First-principles data

Experimentally, bulk V2O5 (Pmmn) has an optical gap of 2.31 eV (powder, diffuse reflectance). We ran HISS on α-V₂O₅ (100) (3.5 Å thick layer) and found that its calculated E_gap is 4.80 eV.

When Zr₄GaSi in No. 97 is calculated with DFT-PBEsol, the enthalpy of formation is -0.68 eV per atom.